When V6Nb11K11O48 (space group P-3m1, trigonal) is calculated with r²SCAN+rVV10, the E_f is -2.72 eV/atom.
When CmTaO4 (space group P2/c, monoclinic) is calculated with r2SCAN, the E_f is -3.42 eV/atom.
We ran r2SCAN on W2Ta3Si3B (space group P6_3/mcm, hexagonal) and found that its density is 13.24 g/cm³, its decomposition energy (negative if stable) is 35 meV/atom, its cohesive energy per atom is 7.17 eV/atom and its D(EF) is 0.53 per eV per atom.
We ran r²SCAN+rVV10 on (C4H4N2)(C2Br4) (space group P-1, triclinic) and found that its E_f is 0.15 eV/atom.
We ran HSE06+D3 on AgAuI4 (space group P21/c) and found that its magnetization M is 0.00 Bohr magnetons per atom.
We ran PBE on KAgF4 (space group I4/mcm) and found that its V/N is 18.1 Å³/atom. Experiment gives it a volume of 16.17 Å³/atom (diffraction).
When SbAsF8 (space group P1) is calculated with r²SCAN+D3, the magnetization M is 0.00 Bohr magnetons per atom.
We ran r2SCAN on Ra2BaPoO6 (space group Fm-3m) and found that its V/N is 18.8 Å³/atom.
When KMn2O4H (space group P-1, triclinic) is calculated with r²SCAN+U+rVV10, the V/N is 11.0 Å³/atom.
When CuRb2CsO2 (space group I4/mmm, tetragonal) is calculated with HSE06, the computed bandgap is 2.68 eV.
When Cd2HgCs3As3 (space group P-62m, hexagonal) is calculated with HSEsol, the magnetization M is 0.00 Bohr magnetons per atom.
When ullmannite-type IrBiS is calculated with r2SCAN, the computed bandgap is 0.96 eV.